Simulation summary

At the DFT (PBEsol) level, chalcopyrite Ga₂PAs shows a lattice constant a of 5.548 Å, a lattice constant c of 11.09 Å, a density of 4.777 g/cm³, a mean distance to the nearest neighbour of 2.382 Å and a shortest distance between two atoms of 2.362 Å.

At the DFT (PBE) level, InGa₄As₅ (space group Imm2) shows a lattice constant a of 4.136 Å, a lattice constant b of 20.69 Å, a lattice constant c of 5.847 Å, a density of 5.100 g/cm³, a mean distance to the nearest neighbour of 2.512 Å and a shortest distance between two atoms of 2.497 Å.

At the DFT (PBE) level, Sn_As in palladium diarsenide (space group Pa3̄) (1 of 16 replaced) shows a lattice constant a of 6.112 Å, a mean distance from the doped site to its 4 nearest neighbours of 2.639 Å and a change in volume per atom of 1.785 %.

According to DFT-LDA, TlBiSeTe (space group R3m) has a lattice constant a of 4.328 Å, a lattice constant c of 22.10 Å, a density of 8.613 g/cm³, a mean distance to the nearest neighbour of 3.024 Å and a shortest distance between two atoms of 2.973 Å.

According to DFT (PBE), As_C (next to 1 Si and 3 Ta) in TaSiC₂ (space group P6₃mc) (1 of 16 replaced) has a lattice constant a of 3.218 Å, a lattice constant c of 11.42 Å, a mean distance from the doped site to its 4 nearest neighbours of 2.449 Å and a change in volume per atom of 2.976 %.

According to PBE+D3(BJ), N_S (next to 3 W) in WMoS₄ (space group P6̄m2) (1 of 16 replaced) has a lattice constant a of 3.141 Å, a lattice constant c of 12.03 Å, a mean distance from the doped site to its 3 nearest neighbours of 2.014 Å and a change in volume per atom of -1.302 %.

At the DFT (PBE) level, Cr_Fe in SrFeCO₂ (space group P4/mmm) (1 of 6 replaced) shows a lattice constant a of 4.027 Å, a lattice constant c of 3.714 Å, a mean distance from the doped site to its 6 nearest neighbours of 1.923 Å and a change in volume per atom of 0.646 %.

At the DFT (PBE) level, Hf_Zr in Zr₂CN (space group R3̄m) (with 25% hafnium) shows a lattice constant a of 3.280 Å, a lattice constant c of 16.09 Å, a mean distance from the doped site to its 6 nearest neighbours of 2.300 Å and a change in volume per atom of -0.982 %.

According to DFT (PBE), InGaAlAs3 (space group P3m1) has a lattice constant a of 4.167 Å, a lattice constant c of 10.21 Å, a density of 4.716 g/cm³, a mean distance to the nearest neighbour of 2.514 Å and a shortest distance between two atoms of 2.486 Å.

At the DFT (PBE) level, Cd₃Zn₃TeS₂Se₃ (space group P31m) shows a lattice constant a of 7.260 Å, a lattice constant c of 6.906 Å, a density of 5.068 g/cm³, a mean distance to the nearest neighbour of 2.491 Å and a shortest distance between two atoms of 2.364 Å.

At the DFT (PBEsol) level, copper aluminum oxide (space group Pna2₁) shows a lattice constant a of 5.210 Å, a lattice constant b of 6.326 Å and a lattice constant c of 5.296 Å.

According to DFT (PBEsol), hexagonal lanthanum oxide has a lattice constant a of 3.905 Å, a lattice constant c of 6.036 Å, a density of 6.788 g/cm³, a mean distance to the nearest neighbour of 2.418 Å and a mean distance from La to its 7 nearest neighbours of 2.508 Å. As measured, La2O3 (P-3m1) has a = 3.93, c = 6.12 Å (powder X-ray diffraction) and a density of 6.51 g/cm³ (hexagonal, X-ray).

According to DFT (PBEsol), CaAgGaSb₂ (space group P3m1) has a lattice constant a of 4.520 Å, a lattice constant c of 7.363 Å, a density of 5.878 g/cm³, a mean distance to the nearest neighbour of 2.796 Å and a shortest distance between two atoms of 2.679 Å.

According to DFT (PBEsol), Pd2Si (space group I4/mmm) (under +1.5% of biaxial strain in the (001) plane) has a lattice constant a of 4.062 Å and a lattice constant c of 5.534 Å.

According to DFT (PBEsol), Zn_Ge in B20 cobalt monogermanide (space group P2₁3) (1 of 16 replaced) has a lattice constant a of 4.574 Å, a mean distance from the doped site to its 13 nearest neighbours of 2.635 Å and a change in volume per atom of -0.084 %.

At the DFT (PBE) level, B19 TiPt shows a lattice constant a of 4.633 Å, a lattice constant b of 2.775 Å and a lattice constant c of 4.881 Å. Measurements on it find a = 4.592, b = 2.761, c = 4.838 Å (powder, on the paper's own axes).